Computed values

Within HSE06+D3, Cs2GeSe3 [C2/m] is found to have a calculated band gap E$_{g}$ of 2.69 eV. Y$_{27}$PN$_{26}$ [Fm$\bar{3}$m] was studied in r²SCANh, where its calculated band gap E$_{g}$ equals 0.97 eV. Within r2SCAN, TiP-type HfAs [P63/mmc] is found to have a calculated band gap E$_{g}$ of 0.00 eV. Within HSE06, CsSc(SeO3)2 [P63mc] is found to have a calculated band gap E$_{g}$ of 5.79 eV. Measurements on CsSc(SeO3)2 (Pnma) find an optical gap of 5.2 eV (298 K, UV-vis diffuse reflectance). Within r²SCAN+rVV10, Ca4ZrN4 [P-1] is found to have a calculated band gap E$_{g}$ of 1.59 eV. Zr$_{6}$ZnO [P$\bar{1}$] was studied in r2SCAN, where its calculated band gap E$_{g}$ equals 0.00 eV. Within HSE06, Sn2O3 [P21/c] is found to have a calculated band gap E$_{g}$ of 2.63 eV. Within DD-r²SCANH with spin-orbit coupling, HgCd$_{3}$Te$_{4}$ [I$\bar{4}$2m] is found to have a calculated band gap E$_{g}$ of 1.03 eV. As measured, Cd0.75Hg0.25Te (alloy, F-43m) has an optical gap of 1.03 eV (film, electrodeposited, annealed at 300 C, optical absorption). Within evGW0, LiAlSe2 [Pna21] is found to have a calculated band gap E$_{g}$ of 5.21 eV. When LiAlSe2 (Pna21) is measured, the band gap is 3.6 eV (powder, optical band gap). Hg$_{3}$Cd$_{8}$CrTe$_{12}$ [P1] was studied in r²SCANh, where its calculated band gap E$_{g}$ equals 0.73 eV. Within HSEsol, Cs$_{7}$MnPd$_{4}$I$_{24}$ [Cm] is found to have a calculated band gap E$_{g}$ of 0.00 eV. Ba$_{24}$Sc$_{23}$AlO$_{60}$ [Pm] was studied in HSE06, where its calculated band gap E$_{g}$ equals 4.10 eV. Ca3NF3 [Pm-3m] was studied in HSE06, where its calculated band gap E$_{g}$ equals 3.34 eV. Mg$_{2}$V$_{2}$O$_{7}$ [C2/c] was studied in DD-r²SCANH, where its calculated band gap E$_{g}$ equals 6.23 eV. RbSnIO$_{6}$ [P6$_{3}$22] was studied in HSE06, where its calculated band gap E$_{g}$ equals 4.24 eV. Within DD-RSH-CAM with spin-orbit coupling, CdC$_{5}$N$_{4}$H$_{5}$Cl$_{3}$ [P2$_{1}$/c] is found to have a calculated band gap E$_{g}$ of 5.06 eV. Ba$_{3}$CaTi$_{4}$O$_{12}$ [I4mm] was studied in HSE06, where its calculated band gap E$_{g}$ equals 3.45 eV. GdNi2P2 [I4/mmm] was studied in r2SCAN, where its calculated band gap E$_{g}$ equals 0.00 eV. Within HSE06, Na$_{5}$YO$_{4}$ [Immm] is found to have a calculated band gap E$_{g}$ of 3.58 eV. Within r2SCAN, Nb$_{3}$Ni$_{3}$Ga$_{2}$ [Cmcm] is found to have a calculated band gap E$_{g}$ of 0.00 eV. Cu3AsSe4 [I-42m] was studied in HSE06, where its calculated band gap E$_{g}$ equals 0.00 eV. As measured, Cu3AsSe4 (I-42m) has a band gap of 0.88 eV (298 K). HfSe$_{2}$IBr [C2] was studied in HSE06+D3, where its calculated band gap E$_{g}$ equals 1.93 eV. Ge$_{2}$Te$_{3}$ [P$\bar{3}$1m] was studied in HSE06, where its calculated band gap E$_{g}$ equals 0.90 eV. Ag$_{2}$Zn$_{2}$Al [C2/c] was studied in r2SCAN, where its calculated band gap E$_{g}$ equals 0.00 eV.